Relaxed structures from a DFT study of Si on Ti's site in BaTiO3 (R3m)

They can include metastable forms and reference structures, such as a clean host or a free molecule. Learned potentials proposed many of the starting structures, and made any amorphous part.

A periodic cell (Ba12O36SiTi11, charge +1, net moment 1 μB), relaxed in HSE06 with forces of up to 0.13 eV/Å left:
60
Lattice="-5.6797 6.5584 -4.6628 2.8399 8.198 4.6628 5.6797 6.5584 -4.6628" pbc="T T T"
Ba 0.047 13.132 -9.219
Ba 0.045 9.927 -6.921
O 2.787 9.896 -6.927
O 1.152 12.541 -6.689
O 0.033 14.393 -6.667
Ti 2.975 8.193 -5.8
Ti -2.685 8.253 -5.781
Si 0.171 13.21 -5.395
Ba 0.061 6.59 -4.655
O 2.787 6.581 -4.665
O 4.199 8.99 -4.623
O -1.485 9.051 -4.619
O 1.328 9.098 -4.559
Ba -2.733 11.505 -4.646
Ba 2.862 11.505 -4.63
O -0.009 11.682 -4.63
O -1.303 13.897 -4.587
O 4.21 13.981 -4.579
Ba 0.086 16.434 -4.62
O 2.817 16.37 -4.569
O -2.877 6.533 -4.55
O 1.376 13.943 -4.46
Ti 5.794 10.018 -3.568
Ti -2.631 4.913 -3.493
Ti 2.974 14.858 -3.522
Ti 0.143 9.806 -3.373
O 4.031 5.635 -2.376
O 2.777 3.214 -2.268
Ba 0.061 3.271 -2.308
O -1.504 5.743 -2.29
O 1.283 5.771 -2.29
Ba 2.951 8.147 -2.294
Ba -2.835 8.225 -2.288
O -0.02 8.237 -2.292
O 1.369 10.637 -2.282
O 4.236 10.593 -2.277
O 7.009 10.617 -2.333
O -2.862 13.077 -2.265
Ba 5.747 13.175 -2.308
O 4.215 15.586 -2.302
O -1.471 10.696 -2.23
O 2.867 13.028 -2.223
Ba 0.074 13.141 -2.207
O 1.375 15.614 -2.187
Ti 0.143 6.611 -1.169
Ti 3.014 11.522 -1.209
Ti -2.694 11.579 -1.156
O -0.023 4.927 0.037
O 1.384 7.329 -0.021
O 4.196 12.218 0.012
O 7.04 12.299 0.036
O 1.31 2.468 0.102
O 2.853 9.717 0.085
Ba 0.055 9.857 0.063
O -1.484 12.305 0.052
O 1.398 12.299 0.102
Ti 5.783 13.105 1.145
Ti 3.026 8.257 1.187
O 4.203 8.955 2.356
O 1.377 9.059 2.406

A periodic cell (Ba12O36SiTi11, charge +1, atomic moments summing to 0.9 μB), relaxed in r2SCAN:
60
Lattice="-5.6797 6.5584 -4.6628 2.8399 8.198 4.6628 5.6797 6.5584 -4.6628" pbc="T T T"
Ba -0.016 13.131 -9.223
O 1.584 12.186 -7.027
O 2.891 9.762 -6.933
O -2.806 9.851 -6.901
Ba -0.006 9.918 -6.915
O -1.173 12.472 -6.706
O -0.076 14.447 -6.72
Ti -2.962 8.258 -5.79
Ti 2.849 8.32 -5.723
Si -0.176 13.202 -5.463
O 1.459 9.02 -4.653
O 1.23 13.843 -4.677
O -2.798 6.545 -4.615
O 2.866 6.514 -4.567
Ba -0.029 6.605 -4.63
O -4.253 8.996 -4.596
O 4.264 8.987 -4.604
O -1.378 9.058 -4.585
Ba 2.762 11.54 -4.639
O -0.041 11.605 -4.637
O 2.817 16.331 -4.612
O 1.446 18.834 -4.58
O -1.417 13.9 -4.51
Ti -2.865 4.996 -3.464
Ti 5.63 10.022 -3.474
Ti -0.143 9.881 -3.441
Ti 2.813 14.889 -3.377
Ba -0.035 3.287 -2.301
O -1.345 5.736 -2.298
O 1.478 5.725 -2.289
Ba -2.944 8.181 -2.254
O 0 8.204 -2.288
Ba 2.815 8.207 -2.275
O -1.401 10.629 -2.312
O 4.278 10.612 -2.305
O 7.034 10.593 -2.287
O 1.43 10.666 -2.286
O 2.843 13.078 -2.292
Ba 5.653 13.168 -2.279
O 4.216 15.545 -2.317
O 1.442 15.564 -2.308
O -2.869 13.043 -2.227
Ba -0.043 13.155 -2.243
O -1.389 15.615 -2.223
Ti -0.105 6.658 -1.162
Ti 2.709 11.523 -1.198
Ti -2.89 11.581 -1.059
O -1.412 7.346 -0.011
O -1.423 12.251 0.022
O 1.48 12.253 0.002
O -0.016 4.902 0.064
Ba 2.789 4.948 0.06
O 1.421 7.385 0.068
O 2.85 9.793 0.074
Ba 5.647 9.845 0.06
Ba -0.036 9.856 0.058
O 4.287 12.305 0.069
Ti 5.511 13.128 1.145
Ti 2.733 8.258 1.172
O 1.453 8.972 2.374

A periodic cell (Ba12O36SiTi11, charge +1, net moment 1 μB), relaxed in DD-RSH-CAM with forces of up to 0.13 eV/Å left:
60
Lattice="-5.6797 6.5584 -4.6628 2.8399 8.198 4.6628 5.6797 6.5584 -4.6628" pbc="T T T"
Ba 0.045 13.143 -9.207
O -2.902 9.762 -6.936
Ba 0.044 9.938 -6.916
O 2.79 9.903 -6.937
O 1.147 12.555 -6.66
O 0.03 14.373 -6.633
Ti -2.684 8.249 -5.787
Ti 2.976 8.184 -5.803
Si 0.181 13.22 -5.364
Ba 0.061 6.59 -4.66
O 2.786 6.583 -4.676
Ba -2.719 11.508 -4.653
O -1.494 9.048 -4.623
O 4.192 8.997 -4.627
Ba 2.854 11.504 -4.636
O -0.008 11.702 -4.617
O -1.297 13.902 -4.561
O 4.201 13.991 -4.574
Ba 0.091 16.436 -4.63
O 2.817 16.37 -4.565
O -2.875 6.529 -4.55
O 1.316 9.104 -4.549
O 1.38 13.951 -4.44
Ti 5.786 10.034 -3.586
Ti 2.974 14.868 -3.525
Ti 0.14 9.795 -3.356
O 4.01 5.621 -2.4
O 6.997 10.621 -2.352
Ba 0.063 3.263 -2.312
O -1.506 5.743 -2.299
O 1.274 5.774 -2.295
Ba 2.965 8.135 -2.292
Ba -2.845 8.226 -2.294
O -0.021 8.239 -2.291
O 1.371 10.628 -2.276
O 4.233 10.6 -2.288
O -2.857 13.075 -2.26
Ba 5.75 13.179 -2.313
O 4.22 15.592 -2.302
O -1.475 10.696 -2.223
O 2.871 13.018 -2.219
Ba 0.079 13.139 -2.198
O 1.378 15.618 -2.181
Ti 0.142 6.602 -1.174
Ti 3.015 11.519 -1.216
Ti -2.692 11.585 -1.153
O -0.028 4.939 0.025
O 1.378 7.322 -0.033
O 4.201 12.212 0.004
O -1.485 12.309 0.047
O 7.042 12.298 0.026
O 1.299 2.481 0.102
O 2.865 9.703 0.093
Ba 0.059 9.855 0.068
O 1.404 12.296 0.101
Ti 5.778 13.093 1.127
Ti 3.041 8.251 1.193
Ti 0.223 13.102 1.165
O 4.204 8.953 2.359
O 1.373 9.062 2.41
